First-principles data

At the SG4 level, Al4CdY (space group Immm) shows an average volume per atom of 19.4 Å³ per atom.
At the r2SCAN level, Hg3MgSeTe3 (space group Amm2) shows an average volume per atom of 33.5 Å³ per atom.
At the PBEsol level, AlRu3Ti2 (space group P4/mmm) (+3.6% equibiaxial strain in (001)) shows an average volume per atom of 14.5 Å³ per atom.
At the MACE-MPA-0 (machine-learned potential) level, ordered Pd5Zn0.5Cd0.5 (space group C2/m) shows an average volume per atom of 15.7 Å³ per atom.
In experiments on In (I4/mmm), the volume is 25.49 Å³/atom (diffraction). According to GAM, indium metal (space group Cmcm) (remark: doubtful: it relaxed to a cell whose proportions differ from the given one's by over 8%) has an average volume per atom of 27.6 Å³ per atom.
At the r2SCAN level, AsIn5PSb3 (space group Imm2) (at 1 GPa) shows an average volume per atom of 31.2 Å³ per atom.
According to PET-MAD-S 1.6 (machine-learned potential), ordered AlSb0.75As0.25 (space group R-3m) (at 3 GPa) has an average volume per atom of 21.3 Å³ per atom.
According to PET-OMAD-S (machine-learned potential), In4PTe3 (space group Pm-3m) has an average volume per atom of 27.0 Å³ per atom.
At the r²SCAN+rVV10 level, GeSSc4Te6 (space group P-3m1) shows an average volume per atom of 27.8 Å³ per atom.
According to SevenNet-0 (machine-learned potential), Bi2O6SrZr (space group R3) (at 4 GPa) has an average volume per atom of 15.5 Å³ per atom.
According to r2SCAN, C4HfNb2V (space group I4/mmm) has an average volume per atom of 11.0 Å³ per atom.
At the PET-OMat-S+D3(BJ) (machine-learned potential) level, AgRbSe (space group P6_3/mmc) shows an average volume per atom of 29.1 Å³ per atom.
At the PBEsol level, Ag2Al2La (space group I4/mmm) (-1.5% equibiaxial strain in (110)) shows an average volume per atom of 20.6 Å³ per atom.
According to HISS, AuCu2SbSe4 (space group I-42m) has an average volume per atom of 23.9 Å³ per atom.
According to MACE-MPA-0 (machine-learned potential), Au2InSn3 (space group P-4m2) has an average volume per atom of 25.8 Å³ per atom.
At the HSE06 level, AsBaRu (space group P4/nmm) (-1% equibiaxial strain in (001)) shows an average volume per atom of 28.5 Å³ per atom.
According to r2SCAN, LaN2Sc (space group Cmmm) has an average volume per atom of 15.1 Å³ per atom.
In experiments on BaZnO2 (P3121) at ambient pressure, the volume is 17.00 Å³/atom (diffraction). According to PET-OMat-S (machine-learned potential), barium zinc oxide (space group Cmcm) (at 15 GPa) has an average volume per atom of 14.2 Å³ per atom.
According to LDA, AgNNi3 (space group Pm-3m) has an average volume per atom of 10.4 Å³ per atom.
According to LDA, Ca2MgPAs (space group Cmc21) (+2.4% biaxial strain in the (010) plane) has an average volume per atom of 23.8 Å³ per atom.
At the WC level, PbB2Se4 (space group I422) shows an average volume per atom of 21.5 Å³ per atom.
According to LDA, Mo3Ti5 (space group Im-3m) has an average volume per atom of 15.1 Å³ per atom.
According to PBEsol, BaZn (space group Pm-3m) has an average volume per atom of 32.0 Å³ per atom.
At the r²SCAN+SOC level, Pd5SiSn (space group P4/mmm) shows an average volume per atom of 15.6 Å³ per atom.